DFT results

Compound	Symmetry	System	Method	Remark	Result	measured
Fe3CoNi2	No. 47	at 5 GPa	PBE	-	a 2.495 Å; b-axis lattice constant 3.523 Å; unit-cell edge length c 7.543 Å; mass per unit volume 8.611 g/cc; mean nearest-neighbour (NN) spacing 2.495 Å; d_min(Co–first shell) 2.495 Å	-
antimony sulfide bromide (SbSBr)	No. 62	with the lattice vectors of SbSI	r2SCAN+rVV10	-	reciprocal of the direction-averaged inverse hole effective mass 1.046 m_e	-
La3AlC	No. 221	biaxially strained by +3% in the (001) plane	PBE	-	average volume per atom 29.4 A^3/atom	-
MgI2	-	sheet	PBE+D3(BJ)	-	electron affinity 2.69 eV	-
LiHTaNbO6	No. 146	-	SCAN	-	average volume per atom 9.7 A^3/atom	-
LiInFe4O8	No. 216	-	MACE-MPA-0 (machine-learned potential)	not the ground state	lowest Γ-point phonon frequency excluding acoustic modes (imaginary reported as negative) 127.7 1/cm	-
Zn3InAlO6	R3m	-	PBEsol	doubtful: the gap is so narrow that the bands may be inverted	me* 0.14 m_e	-
ReNbS2Te2	-	isolated sheet, both in-plane lattice constants changed by +3.6%	PBE	-	strain-induced change in total energy 30.66 meV per atom; average in-plane stress (tensile positive) 3.816 N/m	-
SbBr3	C2/m	-2.4% uniaxial strain along [100]	PET-MAD-S 1.6+D3(BJ) (machine-learned potential)	-	average volume per atom 33.0 A^3/atom	unstrained SbBr3 (P212121): volume = 34.39 Å³/atom (diffraction)
In2GeSiO7	Cm	-	SevenNet-0 (machine-learned potential)	-	VRH shear modulus G 48.08 GPa; VRH-averaged elastic modulus E 128.8 GPa; VRH Poisson's ratio 0.340; longitudinal acoustic velocity (polycrystalline average) 6.193 km/s; aggregate shear-wave velocity VS 3.051 km/s; Debye temperature ΘD from the average sound velocity 434.6 K	-
Gd2SeP	No. 166	biaxially strained by +0.5% in the (0001) plane	PBEsol	-	a 4.039 Å; unit-cell edge length c 19.86 Å; mass per unit volume 7.536 g/cc; mean nearest-neighbour (NN) spacing 2.829 Å; d_min(Se–first shell) 2.924 Å; longest center-to-vertex distance in the Se coordination polyhedron 2.924 Å	-
Y2PtZn	No. 123	-	PBE	-	a 3.554 Å; unit-cell edge length c 7.021 Å; mass per unit volume 8.209 g/cc; mean nearest-neighbour (NN) spacing 3.044 Å; d_min(Zn–first shell) 3.109 Å; longest center-to-vertex distance in the Zn coordination polyhedron 3.109 Å	-
Fe3GaO6	No. 146	-	LDA	-	calculated band gap 0.34 eV	-
SnSi4C5	I-4m2	-1.5% biaxial strain in the (100) plane	GFN1-xTB (tight binding)	-	reciprocal of the direction-averaged inverse hole effective mass 0.810 m_e; strain-induced change in total energy 7.485 meV per atom; average in-plane stress (tensile positive) -6.955 GPa	-
half-Heusler ScNiBi	-	-	PBEsol	-	average volume per atom 19.5 A^3/atom	-
rutile GeO2	P42/mnm	+4.5% shear strain between [100] and [001]	PET-OMat-S+D3(BJ) (machine-learned potential)	-	strain-induced change in total energy 8.412 meV per atom; shear stress τ 6.152 GPa	-
WSeTe	P-6m2	-1.5% biaxial strain in the (0001) plane	r2SCAN+D3(BJ)	-	reciprocal of the direction-averaged inverse hole effective mass 0.654 m_e; strain-induced change in total energy 6.430 meV per atom; average in-plane stress (tensile positive) -3.126 GPa	-
In3GaSe4	No. 156	-	PBE+D3(BJ)	-	reciprocal of the direction-averaged inverse hole effective mass 0.118 m_e	-
AlIn3Bi4	No. 215	-	PBEsol	doubtful	longitudinal acoustic velocity (polycrystalline average) 2.806 km/s; aggregate shear-wave velocity VS 1.359 km/s; Debye temperature ΘD from the average sound velocity 136.0 K	-
Mg2ZrTiO6	No. 123	-	MACE-MPA-0 (machine-learned potential)	-	average volume per atom 12.7 A^3/atom	-
W2MoCrN4	No. 164	-3% axial strain in the [0001] direction	r²SCAN	doubtful: the average over energy may be far from the value at the Fermi level itself, and can even change the other way	N(E) within ~0.2 eV of EF 0.428 states/eV per atom	-
ZrHfSiGe	No. 25	-	PBEsol	doubtful: it includes the strain energy of another functional's geometry	formation energy from the elements -0.60 eV/atom	-
SnZrGe2O8	Pmm2	-	PBEsol	-	reciprocal of the direction-averaged inverse hole effective mass 1.623 m_e	-
Ru4GeSi3	No. 146	-	GW (G0W0 from PBE)	-	calculated band gap 0.38 eV	-